How well do first-principles methods describe RbSc(SeO3)2 (P63mc)?

Lattice constant c. Calculations give 12.67 Å with PBE0, 12.27 Å with r2SCANh, 12.13 Å with PBEsol, 11.9 Å with HSE06+D3, 13.54 Å with revPBE, 12.26 Å with r2SCAN, 11.81 Å with rVV10, 11.4 Å with LDA, 12.69 Å with HSE06, 12.79 Å with PBE, 12.83 Å with BEEF-vdW, 12.28 Å with r2SCAN0, 11.78 Å with vdW-DF3-opt2 and 11.84 Å with r2SCAN+rVV10. In the lab it is 12.233 Å (298 K, diffraction).

Band gap. Calculations give 4.17 eV with PBE, 7.34 eV with GW (G₀W₀@r2SCAN), 4.72 eV with r2SCAN, 4.11 eV with RPBE, 7.30 eV with G₀W₀@r2SCAN, on the r2SCAN structure, 6.78 eV with PBE0, 4.43 eV with revTPSS, 6.69 eV with PBE0, on the r2SCAN structure, 11.50 eV with LC-ωPBE, on the r2SCAN structure, 4.14 eV with LDA, 7.80 eV with evGW0, on the r2SCAN structure, 5.93 eV with HSE06, 4.20 eV with PBEsol and 7.77 eV with G₀W₀@HSE06, on the r2SCAN structure. In the lab it is 4.9 eV (optical gap, 298 K, UV-vis diffuse reflectance).

Lattice constant a. Calculations give 5.585 Å with HSE06+D3, 5.614 Å with r2SCAN+D4, 5.646 Å with vdW-DF-cx, 5.568 Å with LDA, 5.725 Å with BLYP, 5.613 Å with r2SCAN+D3, 5.641 Å with LAK, 5.61 Å with PBE0, 5.616 Å with PBEsol, 5.584 Å with r2SCAN0, 5.571 Å with HSEsol, 5.652 Å with PBE+D3, 5.622 Å with r2SCAN and 5.609 Å with HSE06. In the lab it is 5.593 Å (298 K, diffraction).

Volume. Calculations give 16.39 Å³/atom with optB86b-vdW, 17.3 Å³/atom with HSE06, 16.3 Å³/atom with r2SCAN+D3, 15.31 Å³/atom with LDA, 17.85 Å³/atom with PBE, 16.07 Å³/atom with HSE06+D3, 16.57 Å³/atom with PBEsol, 16.96 Å³/atom with revPBE+D3, 17.26 Å³/atom with PBE0, 17.32 Å³/atom with revTPSS, 16.39 Å³/atom with r2SCAN+D4, 16.58 Å³/atom with r2SCAN0, 16.78 Å³/atom with r2SCAN and 16.69 Å³/atom with r2SCANh. Experiment gives 16.57 Å³/atom (298 K, diffraction).